Calculated properties

When hexagonal CuFe in P6̄m2, No. 187 (-1% biaxial strain in the (10-10) plane) is calculated with DFT (PBE), the net spin moment is 1.25 μ_B/atom. When unstrained CuFe (alloy, Fm-3m) is measured, the saturation moment per atom is 1.162 μB (0 K, saturation magnetization). We ran DFT (PBE) on monoclinic MgCoO₂ in Cm, No. 8 (-1% biaxial strain in the (100) plane) and found that its net spin moment is 0.00 μ_B/atom. When orthorhombic SrNiO₂ in Cmcm, No. 63 (spins ferromagnetic) is calculated with DFT (PBEsol), the net spin moment is 0.10 μ_B/atom. When rhombohedral FeNiSi₂O₆ in R3̄, No. 148 is calculated with DFT-LDA (remark: doubtful), the net spin moment is 0.24 μ_B/atom. When MnZn3 in Pm-3m is calculated with LDA (VWN) (remark: not the ground state), the net spin moment is 0.53 μ_B/atom. When a sheet of NiIBr (+1% biaxial strain in its plane) is calculated with DFT (PBE), the net spin moment is 0.67 μ_B/atom. We ran DFT (PBE) on orthorhombic YFeCu in Imma, No. 74 (+1% biaxial strain in the (001) plane) and found that its net spin moment is 0.44 μ_B/atom. When Tl2CrMnCl6 in P4/mmm (-3% uniaxial strain along [100]) is calculated with DFT (PBE), the net spin moment is 0.90 μ_B/atom. We ran HSE06 hybrid DFT on tetragonal Ba₂FeNbO₆ (barium ferroniobate) in P4/mmm, No. 123 (+3% biaxial strain in the (001) plane) (remark: not the ground state) and found that its net spin moment is 0.50 μ_B/atom. We ran r2SCAN meta-GGA on rhombohedral V₃InO₆ in R3, No. 146 (spins ferromagnetic) and found that its net spin moment is 0.20 μ_B/atom. We ran DFT (PBE) on hexagonal CoAg in P6̄m2, No. 187 and found that its net spin moment is 0.87 μ_B/atom. When cubic FeAl (iron monoaluminide) in Pm3̄m, No. 221 is calculated with r2SCAN meta-GGA, the net spin moment is 0.39 μ_B/atom. When orthorhombic VNbO₄ in Pbcn, No. 60 is calculated with SCAN, the net spin moment is 0.33 μ_B/atom. We ran LDA (VWN) on cubic HgCr₂S₄ (mercury thiochromite) in Fd3̄m, No. 227 and found that its net spin moment is 0.85 μ_B/atom. When it is measured, the saturation moment per atom is 0.764 μB (spinel). When cubic La₂NiMnS₆ in Fm3̄m, No. 225 is calculated with DFT-LDA, the net spin moment is 0.34 μ_B/atom. We ran DFT (PBEsol) on CoPdPt in I4mm and found that its net spin moment is 0.90 μ_B/atom. We ran r2SCAN meta-GGA on HfFe2 in Fd-3m and found that its net spin moment is 1.22 μ_B/atom. Measurements on HfFe2 (Fd-3m) find a net moment of 1.12 μB/atom (at 4.2 K). When orthorhombic CoCu₂Ni in Cmmm, No. 65 is calculated with revPBE, the net spin moment is 0.53 μ_B/atom. We ran DFT (PBE) on Mn6GaBi in P-6m2 (+1.6% uniaxial strain along [0001]) and found that its net spin moment is 1.34 μ_B/atom. We ran TPSS on Heusler VNi₂Sn in Fm3̄m, No. 225 (remark: not the ground state) and found that its net spin moment is 0.15 μ_B/atom. When cubic TaWCo₄ in F4̄3m, No. 216 is calculated with DFT (PBEsol), the net spin moment is 0.12 μ_B/atom. We ran DFT (PBE) on tetragonal Ag₂CuTi in P4/mmm, No. 123 (at 16 GPa) and found that its net spin moment is 0.00 μ_B/atom. We ran r2SCAN meta-GGA on monoclinic EuSrO₂ in P2/m, No. 10 and found that its net spin moment is 1.75 μ_B/atom. We ran r2SCAN meta-GGA on cubic TaCo₂ in Fd3̄m, No. 227 and found that its net spin moment is 0.99 μ_B/atom. When hexagonal NiB (nickel monoboride) in P6₃/mmc, No. 194 (on the lattice of RhB) is calculated with DFT (PBEsol), the net spin moment is 0.00 μ_B/atom. We ran DFT (PBE) on hexagonal MoVSe₄ in P6̄m2, No. 187 and found that its net spin moment is 0.15 μ_B/atom. When hexagonal MnTaSe₂Te₂ in P6̄m2, No. 187 is calculated with rVV10 (remark: not the ground state), the net spin moment is 0.45 μ_B/atom. We ran r2SCAN meta-GGA on D03 Mn3Ga in Fm-3m (on the lattice of Ru3Ga) and found that its net spin moment is 2.59 μ_B/atom. As measured, Mn3Ga (cubic D0_3, Fm-3m) has a saturation moment per atom of 0.133 μB (film, 300 K, on V-buffered MgO, possible atomic disorder). We ran DFT (PBE) on tetragonal Ba₂RuPbO₆ in P4/mmm, No. 123 (+2.4% uniaxial strain along [100]) and found that its net spin moment is 0.28 μ_B/atom. When rhombohedral PdNi₃ in R3̄m, No. 166 is calculated with DFT (PBEsol), the net spin moment is 0.57 μ_B/atom. When Ni0.75Pd0.25 (alloy, Fm-3m) is measured, the saturation moment per atom is 0.59 μB. We ran r2SCAN meta-GGA on magnetite (triiron tetraoxide) in Fd3̄m, No. 227 (at 8 GPa) and found that its net spin moment is 0.57 μ_B/atom. Experiment gives Fe3O4 (cubic, Fd-3m) at ambient pressure a saturation moment per atom of 0.571 μB. When hexagonal Nb₂CrFeCo₈ in P6₃mc, No. 186 is calculated with DFT (PBE), the net spin moment is 1.20 μ_B/atom.